- copper indium oxide (CuInO$_2$) (P3m1, trigonal), P = 4 GPa: PBE length of lattice vector a 3.452 angstrom, lattice constant c 5.351 angstrom, ρ$_{calc}$ 6.326 g/cm^3, mean nearest-neighbour distance 2.070 angstrom
- Hf$_2$ZrTiN$_4$ (Cm, monoclinic), under biaxial strain of -1.6% in the (001) plane: PET-OMat-S (machine-learned potential) cell volume per atom 11.1 A^3/atom
- wurtzite boron nitride: GW (G0W0@PBE) calculated E$_g$ 6.87 eV [measured: BN (phase not stated): band gap 5.9 eV (298 K)]
- T-phase silver niobium oxide, under biaxial strain of -2% in the (001) plane: PBEsol cell volume per atom 11.6 A^3/atom [measured: unstrained AgNbO3 (Pbcm): volume 12.15 Å³/atom (292 K, diffraction)]
- CdZnSc$_4$O$_8$ (F$\bar{4}$3m, cubic): PBEsol formation energy from the elements -2.95 eV per atom
- nickel monoxide (NiO) (R$\bar{3}$m, rhombohedral), under biaxial strain of +2% in the (0001) plane: PET-OMat-S (machine-learned potential) cell volume per atom 9.6 A^3/atom [measured: unstrained NiO (Fm-3m): volume 9.08 Å³/atom (diffraction)]
- InFe3O6 (R3), +2% biaxial strain in the (0001) plane: SevenNet-l3i5 (machine-learned potential) cell volume per atom 11.4 A^3/atom
- TaSn$_3$Se$_5$Te$_3$ (Pm, monoclinic): vdW-DF-cx near-Fermi-level density of states (DOS, window half-width ≈ 0.4 eV) 0.450 states/eV per atom
- Na$_6$S$_5$O (P31m, trigonal), -1.5% biaxial (0001) strain at constant perpendicular cell length: PBEsol (remark: without LO-TO splitting) maximum zone-center phonon frequency (no LO-TO splitting) 680 1/cm
- MnVC2 (P-6m2), -3% uniaxial strain along [0001], other dimensions held: PBE near-Fermi-level density of states (DOS, window half-width ≈ 0.2 eV) 0.433 states/eV per atom, mean Fermi velocity ⟨v$_F$⟩ 2.415 10⁵ m/s
- β-NaFeO2-type magnesium silicon nitride, cell parameters taken from MnSiN$_2$: LDA calculated E$_g$ 4.36 eV [measured: unstrained MgSiN2 (Pna21): band gap 5.6 eV (X-ray emission and absorption)]
- Na$_2$V$_2$O$_3$S$_3$ (R3, rhombohedral), cell parameters taken from Na$_2$Ta$_2$O$_3$S$_3$: HSE06 calculated E$_g$ 0.00 eV
- Sr$_2$CaF$_6$ (Immm, orthorhombic), P = 10 GPa: r2SCAN electron effective mass 0.54 mₑ
- elemental silicon-III, under biaxial strain of +1% in the (001) plane: PET-OMAD-S (machine-learned potential) (remark: without LO-TO splitting) maximum zone-center phonon frequency (no LO-TO splitting) 457 1/cm [measured: unstrained Si (diamond cubic, Fd-3m): highest zone-centre phonon 520 cm⁻¹ (single crystal, micro-Raman)]
- Au$_2$PdSn (P$\bar{6}$m2, hexagonal): PBE near-Fermi-level density of states (DOS, window half-width ≈ 0.2 eV) 0.457 states/eV per atom
- Al$_3$P$_2$As (P3m1, trigonal), uniaxial [0001] strain of +1.5%, laterally clamped: PBEsol (remark: without LO-TO splitting) maximum zone-center phonon frequency (no LO-TO splitting) 423 1/cm